Formula, Symmetry, Case, Functional, Remark, Highest-frequency Γ mode without LO–TO splitting [cm-1], lab value
Al5AsSb4, R3m, -, PET-OMAD-S (machine-learned potential), without LO-TO splitting, 346, -
wurtzite GaSb, P63mc, -2% biaxial strain in the (10-10) plane, DFT (PBEsol), without LO-TO splitting, 231, "unstrained GaSb (zinc blende, F-43m): highest zone-centre phonon 225.6 cm⁻¹ (Raman scattering)"
Al₃SbAs₂, "I4̄m2, tetragonal", -, DFT (PBEsol), without LO-TO splitting, 365, -
CsRbBr₂, "P3̄m1, trigonal", -, DFT (PBEsol), without LO-TO splitting, 90, -
Sn₂P, "I4₁/amd, tetragonal", -, PBE+D3(BJ), without LO-TO splitting, 246, -
ZrN, P63/mmc, -0.5% biaxial strain in the (0001) plane, CHGNet 0.3.0 (machine-learned potential), without LO-TO splitting, 458, -
L12 ZrIr₃, "Pm3̄m, cubic", -, MACE-MPA-0 (machine-learned potential), without LO-TO splitting, 192, -
InHF₂, "P4/mmm, tetragonal", under biaxial strain of +3% in the (001) plane, DFT (PBE), without LO-TO splitting, 1744, -
LaIr₃Ge₂, "P6/mmm, hexagonal", uniaxial strain ε = +1.5% along [11̄00], DFT (PBEsol), without LO-TO splitting, 271, -
SrGaSnH, "P3m1, trigonal", -, DFT (PBE), without LO-TO splitting, 1156, -
CdPbSeTe, "Pmm2, orthorhombic", constrained to the CdHgSeTe lattice, PET-OMat-S+D3(BJ) (machine-learned potential), without LO-TO splitting, 215, -
LaScGe, "I4/mmm, tetragonal", -, PET-OMAD-S (machine-learned potential), without LO-TO splitting, 226, -
MnFe₄Co₃, "Cmm2, orthorhombic", -, MACE-MPA-0 (machine-learned potential), without LO-TO splitting, 269, -
HfZr₄C₂O₃, "R3̄m, rhombohedral", -, SevenNet-0 (machine-learned potential), without LO-TO splitting, 481, -
ZnB₂I₈, "P3̄m1, trigonal", -, SevenNet-l3i5+D3(BJ) (machine-learned potential), without LO-TO splitting, 617, -
SnSi7, Amm2, +1% biaxial strain in the (001) plane, DFT (PBEsol), "doubtful: differences from other cells or methods may come from unequal k-meshes, smearings or other settings; without LO-TO splitting", 480, -
TiTaNbN₃, "Imm2, orthorhombic", -, SevenNet-0 (machine-learned potential), without LO-TO splitting, 455, -
In₂GaP₃, "I4̄m2, tetragonal", under biaxial strain of -1% in the (001) plane, DFT (PBEsol), without LO-TO splitting, 347, -
Ta₂O₅, "Cmmm, orthorhombic", uniaxial strain ε = -1.5% along [100], DFT (PBE), without LO-TO splitting, 838, -
Al₄AsP₃, "P4̄3m, cubic", "+1.5% (111) biaxial strain, out-of-plane dimension fixed", DFT (PBE), without LO-TO splitting, 403, -
WSeTe, -, freestanding sheet, Stillinger-Weber (force field), without LO-TO splitting, 343, -
LaH₂F, "P6/mmm, hexagonal", uniaxial strain ε = +0.8% along [112̄0], DFT (PBEsol), without LO-TO splitting, 1119, -
La2MgSnO6, P4/mmm, -, MACE-MPA-0 (machine-learned potential), without LO-TO splitting, 775, "La2MgSnO6 (P21/c): highest zone-centre phonon 668.6 cm⁻¹ (powder, Raman)"
trigonal Te, P3121, +0.75% shear strain between [1-100] and [11-20], PET-MAD-S 1.6+D3(BJ) (machine-learned potential), without LO-TO splitting, 136, unstrained Te (P3221): highest zone-centre phonon 142 cm⁻¹ (Raman)